Calculated properties

Compound, Symmetry, Functional, Calculated smallest direct gap [eV], observed
double perovskite barium yttrium tantalate, Fm-3m, HSE06@PBE, 5.160, "band gap 4.6 eV (powder, diffuse reflectance)"